Net moment, by material and method

MnGaGe (P4/nmm): calculated: r²SCAN 0 μB/atom; LDA 0.654 μB/atom; GGA-PBEsol 0.567 μB/atom; r2SCAN+SOC 1.033 μB/atom; HSE 1.266 μB/atom | measured: 0.553 μB (saturation moment per atom, Cu2Sb type)
CdVO3 (Pnma): calculated: r²SCAN 0.2 μB/atom; GGA-PBEsol 0.2 μB/atom; HSE 0.2 μB/atom; r2SCAN+D3(BJ) 0.2 μB/atom; GGA-PBE 0.2 μB/atom | measured: 0.2 μB/atom (roughly, at 2 K, by SQUID magnetometry, on a polycrystal)
NaCrSe2 (R-3m): calculated: LDA 0.75 μB/atom; HSE 0.75 μB/atom; r²SCAN 0.75 μB/atom; GGA-PBEsol 0.75 μB/atom; GGA-PBE 0.75 μB/atom | measured: 0.75 μB (saturation moment per atom, single crystal, in a saturating field, 2 K, SQUID magnetometry)
cubic spinel NiMn2O4: calculated: r²SCAN 0.857 μB/atom | measured: 0.25 μB (saturation moment per atom, spinel)